DFT results

Compound; Symmetry; Case; observed; Theory; Result
YIr; Pm-3m; -; volume = 19.65 Å³/atom (diffraction); DFT-LDA; volume per atom 18.9 A^3/atom
Ba2YPaO6; Fm-3m; -; -; r2SCAN meta-GGA; "density 6.73 g/cm³; formation energy with respect to competing phases 33 meV atom⁻¹; cohesive energy 6.77 eV atom⁻¹"
Ba3Ti3O6(BO3)2; P31m; -; -; r2SCAN meta-GGA; magnetization M 0.00 Bohr magnetons per atom
Al3BC3; P63/mmc; -; -; r²SCAN+rVV10; "electron density-of-states effective mass 1.41 mₑ; electron effective mass in the lightest direction 0.67 mₑ; effective electron mass mn* in the direction of largest mass 0.75 mₑ; energy separation to the next conduction band at the CBM 0.47 eV; hole density-of-states effective mass 2.74 mₑ; minimum eigenvalue of the hole effective-mass tensor 0.90 mₑ"
NaYSe₂; R3̄m, no. 166; -; -; r²SCAN+rVV10; average electron effective mass 0.52 mₑ
LaBiO₂Te; C2/m, no. 12; -; -; r2SCAN meta-GGA; electronic contribution to the dielectric constant 8.93
LuBi(BO₃)₂; R3̄, no. 148; -; -; HSE06 hybrid DFT; theoretical direct band gap 5.38 eV
CsLiO; Pnma, no. 62; -; -; r2SCAN meta-GGA; magnetization M 0.00 Bohr magnetons per atom
NaTbW₂O₈; P1, no. 1; -; -; r2SCAN meta-GGA; heat of formation -2.73 eV atom⁻¹
Pd2HfIn; Fm-3m; -; band gap = 0 eV (Heusler, a metal, no gap); r2SCAN meta-GGA; theoretical band gap Eg 0.00 eV
β-lead(II) oxide; -; -; -; r2SCAN meta-GGA; "pressure derivative of the average refractive index (dn/dP) 115.09 10⁻³ per GPa; max. AOFM for longitudinal acoustic waves 1022.11 10⁻¹⁵ s³/kg; maximum Brillouin figure of merit n⁷p²/(ρv) 1755.4 10⁻⁹ m² s/kg"
Cs₂KAlCl₆; Fm3̄m, no. 225; -; -; r²SCAN+rVV10; theoretical direct band gap 5.53 eV
YAgSb₂; P4/nmm, no. 129; -; -; r²SCAN+rVV10; volume per atom 24.2 A^3/atom
CaMnPtGe₂; P4/nmm, no. 129; -; -; r2SCAN meta-GGA; "highest magnetic moment on any atom 3.84 Bohr magnetons; spontaneous magnetization 0.00 T; abs(P(EF)) 0.0 %; min(E_non-FM) − EFM -153 meV per magnetic atom"
RaWO₄; I4₁/a, no. 88; -; -; r2SCAN meta-GGA; volume per atom 18.0 A^3/atom
Na₃VSe₃S; R3c, no. 161; -; -; r²SCAN+rVV10; magnetization M 0.00 Bohr magnetons per atom
LaTeCl; P4/nmm, no. 129; -; -; rev-vdW-DF2; volume per atom 28.1 A^3/atom
C49 zirconium disilicide; -; wavelength: 633, thickness: 10; -; PBEsol, from the optical spectrum; free-carrier plasma frequency ωp 3.59 eV
AuHS; C2/m, no. 12; -; -; HSE06 hybrid DFT; theoretical direct band gap 2.23 eV
ZnIBr; Pmmn, no. 59; -; -; HSE06 hybrid DFT; theoretical direct band gap 3.31 eV
coloradoite (mercury telluride); -; -; -; r²SCAN+rVV10; "spectral bandwidth of optical hyperbolicity 0.00 eV; C*ab 7; CIELAB L* 68; a* value 1; CIE 1976 colour parameter b* 7; solar absorptance of a flat surface 64 %"
NO3Br; P21; -; -; r²SCAN+rVV10; volume per atom 16.6 A^3/atom
LiAl7; Fm-3m; -; -; linear response in r²SCAN; r2SCAN electron-phonon coupling strength 0.41
ZnBeGeO4; Pnma; -; -; r2SCAN meta-GGA; magnetization M 0.00 Bohr magnetons per atom
ordered Hf₀.₅Zr₀.₅O₂; P1̄, no. 2; -; -; r2SCAN meta-GGA; theoretical direct band gap 4.37 eV
Sr₂BiNbO₆; P2₁/c, no. 14; -; -; r2SCAN meta-GGA; "density 6.48 g/cm³; formation energy with respect to competing phases 39 meV atom⁻¹; cohesive energy 5.63 eV atom⁻¹"
Sr7NiGe; P-6m2; -; -; r2SCAN meta-GGA; "density 3.04 g/cm³; formation energy with respect to competing phases 31 meV atom⁻¹; cohesive energy 2.54 eV atom⁻¹; electronic density of states at the Fermi level N(EF) 0.67 per eV per atom"
half-Heusler TaRuSb; -; -; -; r2SCAN meta-GGA; "density 11.51 g/cm³; cohesive energy 6.06 eV atom⁻¹"
CaMg₃B₄; P6̄m2, no. 187; wavelength: 633, thickness: 10; -; DFT (PBEsol); reflectance difference between polarizations at 633 nm 9 points
BiPO4; P21/m; -; -; G0W0@r²SCAN (with r²SCAN's spin-orbit coupling added); "theoretical smallest direct gap from G0W0 with spin-orbit coupling 5.65 eV; theoretical energy difference between the lowest direct and fundamental quasiparticle gaps (G₀W₀ including spin–orbit coupling) 0.16 eV"
PdP₂Br₆; R3̄, no. 148; -; -; r2SCAN meta-GGA; "electric field gradient Vzz at the Br site 65.04 10²¹ V/m²; asymmetry parameter of the electric field gradient at the bromine site 0.05; pure quadrupole resonance frequency of Br-79 242.8 MHz; ⁷⁹Br NQCC 485.5 MHz"
LiNbWO₄; Pmm2, no. 25; -; -; r²SCAN+U; theoretical direct band gap 2.01 eV